Calculated properties

formula	symmetry	functional	volume [Å³ per atom]	expt.
K2BaSnS4	Cm	r2SCAN+rVV10	27.6	-
ZrOsSn	P-62m	r2SCAN	18.9	-
InGa2Se3	C2/m	r2SCAN+rVV10	26.2	-
BaAuGe	P63/mmc	r2SCAN	28.2	-
LuYRh4	F-43m	r2SCAN+rVV10	17.1	-
Cs2ZnSiTe4	I-42m	r2SCAN+rVV10	36.0	-
Hf2MoSi2	P4/mbm	r2SCAN	16.6	-
Mg3NbON3	Cm	r2SCAN+rVV10	10.2	-
ZrBr2Cl2	Cmmm	HSE06+D3	28.2	-
Ti4NiH5	P-4m2	r2SCAN	8.9	-
PbHfO3	R-3c	r2SCAN+rVV10	13.8	PbHfO3 (Pbam): volume = 14.10 Å³/atom (100 K, diffraction)
AgBiTe2	R-3m	HSE06	29.5	AgBiTe2 (P-3m1): volume = 29.89 Å³/atom (diffraction)
SnB4O7	P21212	r2SCAN+rVV10	9.8	-
YGaO	P4/nmm	r2SCAN+rVV10	18.8	-
InZrTe2	P-6m2	r2SCAN	29.4	-
LiCoNbS4	P3m1	r2SCAN	16.7	-
ZnBr3Cl	P3112	r2SCAN+rVV10	30.9	-
Ba6Rh2As	P-31m	r2SCAN	48.3	-
Nb2Cu2SiP	P4mm	PBEsol	13.5	-
BaAg7O8	Pm-3	r2SCAN	13.8	-
La3ThO4F5	P-43m	r2SCAN	14.6	-
La4S2O4(SO4)	C222	r2SCAN+D4	16.6	-
LiCa2Si2	P4/mbm	r2SCAN	23.7	-
HBO2	P21	r2SCAN	6.9	HBO2 (P21/c): volume = 8.87 Å³/atom (diffraction)